Within HSE06 hybrid DFT, SrCuGe3 (I4mm) is found to have a cell volume per atom of 20.2 Å³/atom.
Within r2SCAN meta-GGA, Mn2CoGa (P4mm) is found to have a cell volume per atom of 12.9 Å³/atom.
Al3AsSb2 (P3m1) was studied in TPSS, where its cell volume per atom equals 27.6 Å³/atom.
CaSiO3 (Imma) was studied in SevenNet-0 (machine-learned potential), where its cell volume per atom equals 9.4 Å³/atom. In experiments on CaSiO3 (P-1), the volume is 13.36 Å³/atom (diffraction).
Within r2SCAN meta-GGA, rock-salt InN (Fm-3m) ((110) biaxial strain, ε = -0.8%) is found to have a cell volume per atom of 12.5 Å³/atom. Experiment gives unstrained InN (P63mc) a volume of 15.39 Å³/atom (diffraction).
Within PBEsol0+SOC, monoclinic fergusonite LuNbO4 is found to have a cell volume per atom of 11.5 Å³/atom.
Within DFT (PBEsol), SrPdAuGe2 (F222) is found to have a cell volume per atom of 20.1 Å³/atom.
Within r2SCAN meta-GGA, In5Sn (Cmmm) is found to have a cell volume per atom of 26.5 Å³/atom.
Within DFT (PBEsol), SrZn2Cl4F2 (C2/m) is found to have a cell volume per atom of 21.2 Å³/atom.
cubic BaF2 (Fm-3m) was studied in r2SCAN-L, where its cell volume per atom equals 19.6 Å³/atom. As measured, it has a volume of 19.86 Å³/atom (diffraction).
ZrO2 (P4_2/nmc) (uniaxial [100] strain of +2%) was studied in PET-MAD-S 1.6+D3(BJ) (machine-learned potential), where its cell volume per atom equals 11.3 Å³/atom. As measured, unstrained ZrO2 (P42/nmc) has a volume of 11.13 Å³/atom (diffraction).
Within DFT-LDA, B2 MgY (Pm-3m) is found to have a cell volume per atom of 25.4 Å³/atom. As measured, it has a volume of 27.20 Å³/atom (diffraction).
Within DFT (PBEsol), B5N2P2As (Cm) is found to have a cell volume per atom of 9.4 Å³/atom.
ordered In0.75Al0.25P0.25Sb0.75 (P3m1) was studied in PET-MAD-S 1.6 (machine-learned potential), where its cell volume per atom equals 31.1 Å³/atom.
Within rev-vdW-DF2, rhombohedral WS2 (uniaxial [11-20] strain of -0.5%) is found to have a cell volume per atom of 17.9 Å³/atom. When unstrained WS2 (R3m) is measured, the volume is 17.74 Å³/atom (diffraction).
Within DFT (PBEsol), AgAl7 (Pmmm) is found to have a cell volume per atom of 16.3 Å³/atom.
ordered Cd0.25Zn0.75O (P-4m2) (uniaxial [001] strain of +1%) was studied in optB86b-vdW, where its cell volume per atom equals 13.1 Å³/atom.
CaAu2Si (R-3m) was studied in r2SCAN+SOC, where its cell volume per atom equals 20.9 Å³/atom.
TiTa2Nb3N6 (P3m1) was studied in DFT-LDA, where its cell volume per atom equals 10.3 Å³/atom.
Within HSE06 hybrid DFT, YTiN2 (C2/m) is found to have a cell volume per atom of 11.5 Å³/atom.
MgLaRh4 (F-43m) was studied in PET-OMAD-S (machine-learned potential), where its cell volume per atom equals 17.2 Å³/atom.
SrPdP (I4_1md) (uniaxial [100] strain of -1.5%) was studied in MS2, where its cell volume per atom equals 21.5 Å³/atom.
Sr2CuO3 (Immm) (+1% biaxial strain in the (010) plane) was studied in HSE06 hybrid DFT, where its cell volume per atom equals 14.7 Å³/atom. When unstrained Sr2CuO3 (Immm) is measured, the volume is 14.54 Å³/atom (diffraction).
Within PET-OMat-S (machine-learned potential), Ti8NbVCo2 (I4/mmm) (remark: doubtful: it relaxed to a cell whose proportions differ from the given one's by over 8%) is found to have a cell volume per atom of 15.6 Å³/atom.